## ScCl3 [R-3]
DFT-LDA results
cell volume per atom: 23.8 Å^3/atom
measured: volume 26.11 Å³/atom (293 K, diffraction)

## K3Cr2P3S12 [P21/c]
DFT-LDA results
remark: it relaxed far from the starting structure
cell length a: 9.461 Å
cell length b: 11.643 Å
unit-cell edge length c: 18.739 Å
lattice angle β: 113.29 deg

## O'3-sodium nickel oxide
rev-vdW-DF2 results
net magnetic moment μ: 0.25 Bohr magnetons per atom

## B12 H10 O24 Zn1 [P2_1/c]
r2SCAN0 results
calculated band gap Eg: 9.04 eV

## defect chalcopyrite mercury gallium selenide [I-4]
r2SCANh results
cell length a: 5.797 Å
unit-cell edge length c: 10.832 Å
measured: a = 5.715, c = 10.78 Å (defect chalcopyrite, 298 K)

## rhombohedral chromium tribromide
GGA-PBE results
spin contribution to the Cr magnetic moment: 2.80 Bohr magnetons
measured: ordered moment 2.83 μB (rhombohedral BiI3 type, for Cr, polarized neutron diffraction)

## Ca1 N2 Zn2 [P-3m1], on the r2SCAN structure
DD-RSH-CAM with spin-orbit coupling results
calculated band gap Eg: 2.10 eV
measured: band gap 1.9 eV (crystalline Ca1 N2 Zn2, powder, 300 K, optical absorption)

## gamma-indium monoselenide
vdW-DF-cx results
cell volume per atom: 29.1 Å^3/atom

## rock-salt calcium telluride
vdW-DF2 results
B0: 35 GPa
measured: bulk modulus 42 GPa (NaCl type, mean cation polyhedral modulus, equals crystal's by symmetry)

## Ba2 O8 V2 Zn1 [P2_1/c]
B3LYP results
calculated minimum direct band gap: 5.42 eV

## calcium carbide [I4/mmm]
r2SCAN0 results
calculated band gap Eg: 3.60 eV

## spinel LiTi2O4 [Fd-3m]
RPBE results
cell volume per atom: 11.1 Å^3/atom
measured: volume 10.55 Å³/atom (diffraction)